First-principles data

Task: estimate the HLE16 result for Ge$_{2}$ZnO$_{3}$ (P2$_{1}$/m) (on the lattice of Sn2ZnO3).
Answer: calculated E$_{gap}$ 2.43 eV

Q: What does PBEsol give for zirconium tin carbide (P6$_{3}$/mmc) (on the lattice of Zr2GeC) (remark: doubtful)?
A: The density of states within about 0.2 eV of the Fermi energy is 0.324 states/eV per atom, the G$_{H}$ is 111.5 GPa, the ν (Hill average) is 0.273, the polycrystalline longitudinal elastic wave velocity v$_{l}$ is 6.656 km/s, the transverse wave speed c$_{T}$ in a polycrystalline solid is 3.719 km/s and the Θ$_{D}$ (elastic) is 487.8 K.

Task: estimate the r2SCAN+rVV10 result for Sn$_{2}$WMoSe$_{8}$ (P3m1) (on the lattice of Sn2WMoS8).
Answer: density of states within about 0.4 eV of the Fermi energy 0.236 states/eV per atom

Task: estimate the rev-vdW-DF2 result for CdClI (P21/m) (+2.4% uniaxial strain along [001]).
Answer: hole effective mass (harmonic mean over directions) 0.680 m_e, strain energy per atom 1.901 meV per atom and tension-positive uniaxial stress 0.809 GPa

Task: estimate the r2SCAN result for CsRbK2Sr4Bi4 (I4mm) (+1.6% biaxial strain in the (001) plane).
Answer: atomic volume 48.7 Å³ per atom

Q: What does LDA give for Sc$_{3}$Ag$_{2}$In (P4/mmm)?
A: The atomic volume is 19.4 Å³ per atom.

Task: estimate the HSE06 result for MgCd$_{3}$Te$_{4}$ (P$\bar{4}$3m).
Answer: calculated E$_{gap}$ 1.97 eV

Task: estimate the optB86b-vdW result for Rb4KNaBi2 (P-6m2).
Answer: atomic volume 45.3 Å³ per atom

Task: estimate the MACE-MPA-0+D3(BJ) (machine-learned potential) result for BaAl$_{2}$HfO$_{6}$ (R$\bar{3}$).
Answer: lowest Γ-point phonon frequency excluding acoustic modes (imaginary reported as negative) 57.79 cm⁻¹

Task: estimate the r2SCAN result for GaBAs$_{2}$ (R3m).
Answer: enthalpy of formation -0.07 eV per atom

Task: estimate the MS2 result for Cu$_{7}$Si$_{2}$ (P$\bar{3}$m1) (at 12 GPa).
Answer: density of states within about 0.2 eV of the Fermi energy 0.225 states/eV per atom

When MgSiP2 (I-42d) is measured, the band gap is 2.34 eV (chalcopyrite, UV-vis-NIR transmittance).
Q: What does HSE06 give for chalcopyrite magnesium silicon phosphide?
A: The calculated E$_{gap}$ is 2.01 eV.

Task: estimate the WC result for Sc$_{4}$Te$_{3}$Se (Pm$\bar{3}$m) (Imma order with 50% unlike pairs) (remark: doubtful: it includes the strain energy of another functional's geometry).
Answer: energy relative to the Cmmm ordering 55.74 meV per atom

Q: What does PBEsol give for RbNa$_{2}$Bi (Pmmn)?
A: The bulk modulus K is 12 GPa.

Task: estimate the rev-vdW-DF2 result for TiSnZrS3Se3 (R3).
Answer: atomic volume 23.3 Å³ per atom

Q: What does r2SCAN give for LiNbIrAl (P4/nmm)?
A: The atomic volume is 15.0 Å³ per atom.